Ag1 C1 N1 (R3m) was studied in HSE06+D3, where its calculated VBM–CBM gap equals 4.37 eV.
Li4 O12 Ti5 (C2/c) was studied in DFT-HSE06, where its calculated VBM–CBM gap equals 4.44 eV. Measurements on Li4 O12 Ti5 (alloy, Fd-3m) find a band gap of 3.14 eV (film, 295 K, spectroscopic ellipsometry).
ordered In₀.₂₅Ga₀.₇₅N (Pmn2₁) was studied in DFT-HSE06, where its calculated VBM–CBM gap equals 2.38 eV. Experiment gives In0.25Ga0.75N (alloy, P63mc) a band gap of 2.55 eV (film, 105 nm, 295 K, optical transmission).
Within G0W0 with spin-orbit coupling, Ca2 Nb2 O7 (P3̄1m) is found to have a calculated VBM–CBM gap of 7.35 eV. In the lab, Ca2 Nb2 O7 (phase not stated) shows a band gap of 4.3 eV (powder).
Ca2 Ge5 Li2 O13 (P1̄) was studied in DD-r2SCANH with spin-orbit coupling, where its calculated VBM–CBM gap equals 7.27 eV.
Within DFT-PBEsol, Sb1 Sc4 Te3 (Cmmm) is found to have a calculated VBM–CBM gap of 0.00 eV.
Within DFT-r2SCAN, D022 TiAl3 (I4/mmm) is found to have a calculated VBM–CBM gap of 0.00 eV. In the lab, TiAl3 (phase not stated) shows a band gap of 0 eV (metallic, no gap).
S4 Sn1 Zn2 (I4̄2m) was studied in r2SCANh, where its calculated VBM–CBM gap equals 2.86 eV.